[DFT (PBEsol)] CdZnSiO4 (I2_12_12_1), Sb substitutional on Si (Sb_{Si}), 1 in 4: lattice parameter a = 6.852 angstrom, lattice constant b = 7.251 angstrom, unit cell dimension c = 7.424 angstrom, average distance from the dopant site to its 4 nearest neighbors = 1.959 angstrom, change in average atomic volume = 5.074 %
[r2SCAN+D3(BJ)] TiMoS2Te2 (P3m1), Cl substitutional on S (Cl_{S}) (next to 3 Mo), 1 in 8: lattice parameter a = 3.442 angstrom, unit cell dimension c = 13.01 angstrom, average distance from the dopant site to its 3 nearest neighbors = 2.545 angstrom, change in average atomic volume = 0.354 %
[DFT (PBEsol)] ordered Ge1.5Si1.5N4 (Pm): lattice parameter a = 7.817 angstrom, lattice constant b = 2.995 angstrom, unit cell dimension c = 7.848 angstrom
[DFT-LDA] GaInAs2 (P3m1), Cd substituting for In (site 1 of 2), 1 in 8: lattice parameter a = 4.080 angstrom, unit cell dimension c = 13.62 angstrom, average distance from the dopant site to its 4 nearest neighbors = 2.542 angstrom, change in average atomic volume = -0.563 %
[DFT (PBEsol)] Si3Ge2Sn (P3m1): lattice parameter a = 4.021 angstrom, unit cell dimension c = 9.912 angstrom, mass per unit volume = 4.166 g/cc, mean nearest-neighbour distance = 2.430 angstrom, d_min (non-H atoms only) = 2.356 angstrom
[r2SCAN meta-GGA] ordered In0.25Ga0.75As (P3m1): lattice parameter a = 4.070 angstrom, unit cell dimension c = 26.95 angstrom
[DFT (PBE)] KCaCO3F (P-6m2): lattice parameter a = 5.165 angstrom, unit cell dimension c = 4.509 angstrom, mass per unit volume = 2.522 g/cc, mean nearest-neighbour distance = 1.788 angstrom, smallest interatomic separation = 1.299 angstrom [experiment: a = 5.097, c = 4.455 Å (293 K, diffraction)]
[DFT (PBE)] ordered GaAs0.75P0.25 (P-43m): lattice parameter a = 5.687 angstrom
[DFT (PBEsol)] willemite-II Si3N4 (I-43d), Ce substituting for Si, 1 in 12: lattice parameter a = 6.588 angstrom, average distance from the dopant site to its 4 nearest neighbors = 2.174 angstrom, change in average atomic volume = 6.242 %
[r2SCAN+D3(BJ)] HfTiSe2Te2 (Pm): lattice parameter a = 6.444 angstrom, lattice constant b = 3.755 angstrom, unit cell dimension c = 6.503 angstrom, mass per unit volume = 6.748 g/cc, mean nearest-neighbour distance = 2.653 angstrom, β angle of the conventional unit cell = 90.04 degrees
[DFT-LDA] TlSe (I4/mcm): lattice parameter a = 7.799 angstrom, unit cell dimension c = 6.861 angstrom, mass per unit volume = 9.019 g/cc, mean nearest-neighbour distance = 2.834 angstrom, smallest interatomic separation = 2.671 angstrom [experiment: a = 8.04, c = 7.01 Å (TlSe type), density = 8.15 g/cm³ (tetragonal)]
[rev-vdW-DF2] SnGe3AsS2Cl (Pm): lattice parameter a = 4.707 angstrom, lattice constant b = 3.886 angstrom, unit cell dimension c = 10.31 angstrom, mass per unit volume = 4.499 g/cc, mean nearest-neighbour distance = 2.502 angstrom, β angle of the conventional unit cell = 90.89 degrees
[DFT (PBEsol)] cubic Cu3N: lattice parameter a = 3.773 angstrom [experiment: a = 3.807 Å (ReO3 type)]
[r2SCAN meta-GGA] CdMg2ZnTe4 (Cm), In substitutional on Mg (In_{Mg}) (site 2 of 2), 25% In (remark: doubtful): lattice parameter a = 16.84 angstrom
[DFT (PBEsol)] Pb3Ti2SnO9 (Pm): lattice parameter a = 5.716 angstrom, lattice constant b = 3.959 angstrom, unit cell dimension c = 8.904 angstrom
[r2SCAN meta-GGA] Ag3Cd (P63/mmc): lattice parameter a = 5.859 angstrom, unit cell dimension c = 4.834 angstrom
[DFT (PBE)] Ti2GeSi3 (C2), Hf substituting for Ti (next to 3 Ge and 7 Si), 1 in 12: lattice parameter a = 4.894 angstrom, lattice constant b = 8.402 angstrom, unit cell dimension c = 4.970 angstrom, average distance from the dopant site to its 10 nearest neighbors = 2.767 angstrom, change in average atomic volume = 1.211 %
[DFT (PBE)] BaCeO2F2 (R3m): lattice parameter a = 4.097 angstrom, unit cell dimension c = 20.81 angstrom, mass per unit volume = 5.722 g/cc, mean nearest-neighbour distance = 2.353 angstrom, smallest interatomic separation = 2.063 angstrom
[DFT (PBEsol)] NiAgCu2 (P21/m), Li substituting for Cu (next to 9 Cu and 3 Ni), 25% Li: lattice parameter a = 4.568 angstrom, lattice constant b = 2.633 angstrom, unit cell dimension c = 8.544 angstrom, average distance from the dopant site to its 12 nearest neighbors = 2.573 angstrom, change in average atomic volume = 1.066 %
[r2SCAN meta-GGA] α-MgH2 (P4_2/mnm): lattice parameter a = 4.472 angstrom, unit cell dimension c = 2.989 angstrom [experiment: a = 4.517, c = 3.02 Å (tetragonal)]
[DFT (PBE)] PtNiGe2 (Pmn2_1): lattice parameter a = 3.643 angstrom, lattice constant b = 5.579 angstrom, unit cell dimension c = 6.060 angstrom, mass per unit volume = 10.76 g/cc, mean nearest-neighbour distance = 2.448 angstrom, smallest interatomic separation = 2.436 angstrom
[DFT (PBEsol)] cubic SrTiO3 (Pm-3m), V substituting for Ti, 25% V: lattice parameter a = 3.874 angstrom, average distance from the dopant site to its 6 nearest neighbors = 1.905 angstrom, change in average atomic volume = -1.464 %
[DFT (PBEsol)] TaSi2 (P3112): lattice parameter a = 4.763 angstrom, unit cell dimension c = 6.561 angstrom
[DFT (PBE)] NbCrP (Pnma), Ni substitutional on Cr (Ni_{Cr}), 1 in 8: lattice parameter a = 6.239 angstrom, lattice constant b = 3.551 angstrom, unit cell dimension c = 7.329 angstrom, average distance from the dopant site to its 12 nearest neighbors = 2.666 angstrom, change in average atomic volume = -0.709 %